{"compound": "rhombohedral Gd₂Ni₇", "space_group": "No. 166", "method": "r²SCAN", "heat of formation [eV atom⁻¹]": -0.31}
{"compound": "rhombohedral TlCr₂Te₄", "space_group": "No. 166", "method": "PBEsol", "maximum spin polarization of the phonon-limited current over all directions [%]": 0.00, "absolute value of the average spin polarisation of the phonon-limited current [%]": 0.00, "electrical resistivity due to phonon scattering at 300 K along the least resistive direction [uOhm cm]": 66.16}
{"compound": "trigonal Fe₂Co₃Ga", "space_group": "No. 164", "method": "PBEsol", "shear modulus of elasticity [GPa]": 103, "Young modulus [GPa]": 266}
{"compound": "monoclinic (N₂Se₂S)(CF₃SO₃)", "space_group": "No. 14", "method": "the Bethe-Salpeter equation for an X-ray absorption spectrum (on r2SCAN's bands)", "remark": "at one of N's 2 sites", "BSE absorption cross-section at the first N K-edge peak [Mb]": 3.78}
{"compound": "rhombohedral Mg₃TeO₆", "space_group": "No. 148", "system": "temperature: 300, mass of: Mg, mass: 141.0", "method": "Boltzmann equation in the hybrid HSE06, with Mg's mass set to 141", "relative coherence contribution to the lattice thermal conductivity at 300 K (BTE, HSE06, mass of one element modified) [%]": 6.86, "proportion of heat-carrying phonon scattering due to 4-phonon interactions at 300 K (Peierls-Boltzmann equation, HSE06 hybrid functional, one element assigned a different mass) [%]": 8.3, "MFP above which phonons carry half of the heat at 300 K (HSE06 Boltzmann transport, mass of one element altered) [nm]": 68.4, "lattice thermal conductivity along the a axis at 300 K from the Boltzmann transport equation using HSE06, with the mass of one element altered [W/(m K)]": 5.86, "lattice thermal conductivity along the b axis at 300 K from the Boltzmann transport equation in HSE06 with the atomic mass of one element changed [W/(m K)]": 5.86, "lattice thermal conductivity along the c axis at 300 K (BTE, HSE06) with the atomic mass of one element altered [W/(m K)]": 5.26}
{"compound": "tetragonal Zn₃InO₄", "space_group": "No. 121", "method": "r²SCAN", "300 K resistivity of 8-nm-wide square nanowires from r2SCAN, corrected for spin-orbit interaction where applicable [uOhm cm]": 71.0, "electron transport relaxation time τtr at 300 K (Drude model, r2SCAN, incl. any SOC correction) [fs]": 10.4, "r2SCAN Ziman electron-phonon resistivity at 77 K, SOC-corrected where applicable [uOhm cm]": 3.98, "plasma frequency ωp (r²SCAN, with any spin-orbit correction) [eV]": 3.37, "phonon-limited TCR at 300 K (r2SCAN, including any SOC correction) [% per K]": 0.412, "r2SCAN electrical resistivity anisotropy ratio (max/min, including any SOC correction)": 1.19}
{"compound": "cubic CuCo₄Se₈", "space_group": "No. 216", "method": "r²SCAN", "heat of formation [eV atom⁻¹]": -0.32}
{"compound": "hexagonal ScRuSi", "method": "r²SCAN", "shear modulus of elasticity [GPa]": 108, "Young modulus [GPa]": 267}
{"compound": "rock-salt ZrN", "experiment": "ZrN (Fm-3m): plasma energy 8.07 eV (film, 295 K, Drude-Lorentz fit to published optical spectra)", "method": "r2SCAN, from the optical spectrum", "conduction-electron plasma energy [eV]": 8.89}
{"compound": "Bi4Ta2O11", "space_group": "P-1", "system": "gap: HSE06, wavelength: 589, thickness: 500", "method": "an independent-particle absorption spectrum (r2SCAN, shifted to HSE06's gap)", "computed absorption onset relative to the band gap [eV]": 0.11, "n at 589 nm": 2.40, "birefringence value (Δn) at λ = 589 nm": 0.040}
{"compound": "Ni2Si3", "space_group": "P63/mmc", "method": "r²SCAN", "bulk modulus B [GPa]": 172}
{"compound": "BaCdIn", "space_group": "C2/m", "method": "r²SCAN", "V/N [Å^3/atom]": 32.5}